Simulation summary

We ran r2SCAN+D3 on orthorhombic ClFeO (Pmmn, #59) and found that its average volume per atom is 16 Å³/atom. As measured, it has a volume of 16.47 Å³/atom (diffraction).